We ran r2SCAN on lithium aluminum iodide (LiAlI4) (I-4, tetragonal) and found that its V/N is 41.4 A^3/atom.

When gold nickel telluride (AuNiTe2) (R-3m, rhombohedral) is calculated with r2SCAN, the V/N is 21.2 A^3/atom.

When Na3In2GaO6 (P-31m) is calculated with PBEsol, the V/N is 12.0 A^3/atom.

When ordered Rb0.5Li0.5Br (Immm, orthorhombic) (pressure: 6 GPa) is calculated with r2SCAN, the V/N is 25.5 A^3/atom. Measurements on Rb0.5Li0.5Br (Cmcm) at ambient pressure find a volume of 31.56 Å³/atom (diffraction).